{"compound": "Ti3SeTe5", "space_group": "P3m1", "method": "DFT (LDA)", "density of states within about 0.2 eV of the Fermi level [states/eV per atom]": 0.487}
{"compound": "MnCoGe", "space_group": "P63/mmc", "system": "uniaxial [11-20] strain of -1.5%", "method": "SOGGA", "density of states within about 0.2 eV of the Fermi level [states/eV per atom]": 0.799, "spin polarisation near the Fermi level [%]": -11.75, "largest spin moment on one atom [μB]": 2.474, "measured": "MnCoGe (hexagonal Ni2In-type, P63/mmc): ordered moment 2.4 μB (for Mn, NMR)"}
{"compound": "LaY2B6", "space_group": "R-3m", "system": "biaxially strained by +3% in the (0001) plane, cell otherwise fixed", "method": "DFT (LDA)", "density of states within about 0.2 eV of the Fermi level [states/eV per atom]": 0.425}
{"compound": "TiCu5", "space_group": "F-43m", "system": "+1.5% strain along [110], no Poisson relaxation", "method": "r2SCAN+D3(BJ)", "density of states within about 0.2 eV of the Fermi level [states/eV per atom]": 0.665, "energy relative to the unstrained cell [meV/atom]": 2.250, "uniaxial stress, positive in tension [GPa]": 3.874}
{"compound": "Mn4FeNi3", "space_group": "Pmmm", "system": "+2% strain along [010], no Poisson relaxation", "method": "DFT (PBEsol)", "density of states within about 0.2 eV of the Fermi level [states/eV per atom]": 0.900, "spin polarisation near the Fermi level [%]": 6.61, "largest spin moment on one atom [μB]": 3.433, "energy relative to the unstrained cell [meV/atom]": 4.045, "uniaxial stress, positive in tension [GPa]": 5.700}
{"compound": "CsCl-type IrAl", "method": "revTPSS", "density of states within about 0.2 eV of the Fermi level [states/eV per atom]": 0.282, "mean Fermi velocity [10⁵ m/s]": 4.376}
{"compound": "Fe3Rh", "space_group": "Fm-3m", "method": "v2-sregTM", "density of states within about 0.2 eV of the Fermi level [states/eV per atom]": 0.477, "mean Fermi velocity [10⁵ m/s]": 3.454, "spin polarisation near the Fermi level [%]": -15.58, "largest spin moment on one atom [μB]": 2.868}
{"compound": "CuO2", "space_group": "P42/mnm", "method": "LDA (VWN)", "density of states within about 0.2 eV of the Fermi level [states/eV per atom]": 0.933}
{"compound": "MnPd", "space_group": "P4/mmm", "system": "(001) biaxial strain, ε = +1%", "method": "DFT (LDA)", "remark": "not the ground state", "density of states within about 0.2 eV of the Fermi level [states/eV per atom]": 0.686, "mean Fermi velocity [10⁵ m/s]": 4.484, "spin polarisation near the Fermi level [%]": -53.70, "largest spin moment on one atom [μB]": 3.643, "energy relative to the unstrained cell [meV/atom]": 1.089, "mean in-plane stress, positive in tension [GPa]": 1.163, "measured": "unstrained MnPd (CuAuI type, P4/mmm): ordered moment 4.4 μB (for Mn, 298 K, neutron diffraction)"}
{"compound": "In5N3As2", "space_group": "I4/mmm", "system": "under 12 GPa", "method": "OFR2", "density of states within about 0.2 eV of the Fermi level [states/eV per atom]": 0.263}
{"compound": "Co3Pt5", "space_group": "Pmm2", "method": "optB88-vdW", "density of states within about 0.2 eV of the Fermi level [states/eV per atom]": 1.153, "spin polarisation near the Fermi level [%]": -40.34, "largest spin moment on one atom [μB]": 1.896}
{"compound": "L12 HfPt3", "method": "r2SCAN+SOC", "density of states within about 0.2 eV of the Fermi level [states/eV per atom]": 0.058}